PBEsol gives L12 Au3Cu (+1% uniaxial strain along [001]) (remark: without LO-TO splitting) a maximum zone-center phonon frequency (no LO-TO splitting) of 168 cm⁻¹.
LDA gives Ga2PAs (No. 156) (+1.6% uniaxial strain along [0001]) a calculated E_g^dir of 0.763 eV. As measured, GaP0.5As0.5 (alloy, F-43m) has a smallest direct gap of 2.04 eV (polycrystal, 1e+17 carriers per cm³, 300 K, electroreflectance).
r²SCAN predicts that CdZn2Te3 (C2221) (+1.5% biaxial strain in the (100) plane) has a CBM effective mass of 0.10 m_0.
r²SCAN predicts that AuScBr4 (C2/m) has a calculated E_g^dir of 1.010 eV.
AM05 predicts that Ni (nickel) (No. 139) (at 8 GPa) has a DOS near E_F (about ±0.2 eV) of 1.434 states/eV per atom, a ⟨v_F⟩ of 3.132 10⁵ m/s, an electron spin polarization in an energy window around E_F of -64.30 % and a highest spin moment of any atom of 0.581 Bohr magnetons. As measured, Ni (Fm-3m) at ambient pressure has an ordered moment of 0.6 μB (for Ni, reduced to saturation at 0 K).
PBE predicts that CoGe (cobalt monogermanide) (No. 166) (+1% biaxial strain in the (11-20) plane, other dimensions held) has a calculated electronic band gap of 0.00 eV. Experimentally, unstrained CoGe (P213) has a band gap of 0 eV (metallic, no gap).
rev-vdW-DF2 predicts that Ge3C (No. 160) has a lowest Γ-point phonon frequency excluding acoustic modes (imaginary reported as negative) of 79.28 cm⁻¹.
PET-OMat-S (machine-learned potential) predicts that antiperovskite Lu3InN (No. 221) has a mean atomic volume of 20.5 Å³/atom. Experimentally, it has a volume of 20.39 Å³/atom (diffraction).
PBE gives ZnSiO3 (zinc metasilicate) (No. 72) a hole effective mass m_h* harmonically averaged over directions of 1.610 m_0.
PBE predicts that Zn4HfSiO8 (I-4) has a CBM effective mass of 0.34 m_0.
PBEsol gives GeSc2SeTe3 (No. 44) (remark: doubtful: the gap is so narrow that the bands may be inverted) a hole effective mass m_h* harmonically averaged over directions of 0.409 m_0.
PBE gives Rb3Na2Br5 (I4/mmm) an a-axis length of 4.773 angstrom, a cell length c of 33.13 angstrom, a ρ_calc of 3.088 g cm⁻³, an average distance from each atom to its closest neighbor of 3.222 angstrom, a distance from rubidium to the closest atom in its first coordination shell of 3.303 angstrom and a longest Rb bond length in the first coordination shell of 3.590 angstrom.